DFT results

Crystal, Symmetry, Case, Functional, Remark, Theoretical VBM–CBM gap [eV], observed
ScGaSb2, R-3m, -, PBEsol, -, 0.00, -
YAlN2, R-3m, -, PBE, -, 0.72, -
rhombohedral InGaAsSb, "R3m, #160", "+3% (10-10) biaxial strain, out-of-plane dimension fixed", PBE, -, 0.00, -
cubic InAs, "F-43m, #216", +1% [001] uniaxial strain, HSE03, -, 0.25, "unstrained InAs (zinc blende, F-43m): band gap = 0.42 eV"
InSe, -, atomically thin sheet, PBE0@PBE, -, 3.07, -
monoclinic Y2GeSiO7, "Cm, #8", -, mBJ, "doubtful: the k-points may have missed a band edge, or a crossing of bands", 6.80, -
monoclinic Ga7AlAs6Sb2, "Pm, #6", at the lattice parameters of Ga7AlP6Sb2, PBE, -, 0.29, -
rhombohedral ScInO3, "R32, #155", "+2% (0001) biaxial strain, out-of-plane dimension fixed", revPBE, -, 2.73, -
tetragonal Zn3Cd, "I4/mmm, #139", -, PBE, -, 0.00, -
tetragonal NaBiTi2O6, "I-42m, #121", -, HSE06, -, 3.56, "Bi0.5Na0.5TiO3 (rhombohedral perovskite, R3c): band gap = 3.07 eV (powder, UV-vis absorption)"
hexagonal WS2, "P6_3/mmc, #194", "+3.6% (0001) biaxial strain, out-of-plane dimension fixed", HSE06, -, 1.04, "unstrained WS2 (2H, P63/mmc): band gap = 1.3 eV (indirect)"
1T-PtS2, "P-3m1, #164", -, optB88-vdW, -, 0.34, band gap = 0.95 eV
rhombohedral MgTiO3, "R3c, #161", at the lattice parameters of MgSiO3, PBE, -, 3.67, "unstrained MgTiO3 (geikielite, R-3): band gap = 3.7 eV"
orthorhombic In2SeS, "Pmn2_1, #31", +1.6% isotropic strain within the (001) plane, HSE06@PBE, -, 2.02, -
HfSnS2Se2, P3m1, "-2.25% uniaxial strain along [11-20], other dimensions held", HSE06, -, 1.19, -
orthorhombic NaPAsI, "Pmm2, #25", at the lattice parameters of AgPAsI, PBEsol+SOC, -, 0.00, -
rutile HfO2, -, under 3 GPa pressure, GW (G0W0@PBE), -, 5.51, HfO2 (amorphous) at ambient pressure: band gap = 5.7 eV (electron energy loss spectroscopy)
rhombohedral NiCoAl5, "R3m, #160", -, PBEsol, -, 0.00, -
CdZn2SSe2, Cm, +1% uniaxial strain along [100], HSE06@PBE, -, 1.83, -
trigonal InGaP2, "P3m1, #156", under +3% shear between [11-20] and [1-100], HSE06@PBE, -, 1.30, unstrained InGaP2 (phase not stated): band gap = 1.8 eV
trigonal InGa5P6, "P3m1, #156", -, PBE0@PBE, -, 2.39, -
PbS, -, atomically thin sheet, HSE06@PBE, -, 2.32, -
Ba2InNbO6, P4/mmm, -, PBE, -, 0.26, -
orthorhombic TiMnB, "Fmmm, #69", -, r2SCAN, -, 0.00, -